Compound & Symmetry & Case & Method & Remark & Result & measured \\
\hline
NaHS & I4/m & +2.4% biaxial strain in the (001) plane, other dimensions held & r²SCAN & without LO-TO splitting & top zone-centre optical mode 2563 cm^-1 & - \\
BaZnO2 & Cmcm & at 15 GPa & PBEsol+D3 & - & volume 13.5 Å3/atom & BaZnO2 (P3121) at ambient pressure: volume = 16.84 Å³/atom (diffraction) \\
GaAlBN3 & Imm2 & - & PET-MAD-S 1.6 (machine-learned potential) & - & θ_D^el 927.3 K & - \\
Cu2ZnHfS4 & I-42m & +0.8% biaxial strain in the (001) plane & GGA-PBEsol & - & E_strained − E_unstrained 0.629 meV atom⁻¹; mean in-plane normal stress in the tension-positive convention 0.656 GPa & - \\
TiZr2Al & I4/mmm & - & optB88-vdW & - & calculated E_gap 0.00 eV & - \\
Rb2KNa3F6 & C2 & - & GGA-PBEsol & doubtful & hole conductivity effective mass (directional harmonic mean) 3.453 m_e & - \\
K2CdSnBi2 & P3m1 & - & GGA-PBEsol & - & crystal density 5.104 g/cm3; mean nearest-neighbour distance 3.150 Å; a-axis lattice constant 4.774 Å; unit-cell edge length c 11.99 Å; average Cd-site bond length (3 nearest neighbors) 2.795 Å & - \\
KAlGeO4 & I-4 & - & r²SCAN & without LO-TO splitting & top zone-centre optical mode 936 cm^-1 & - \\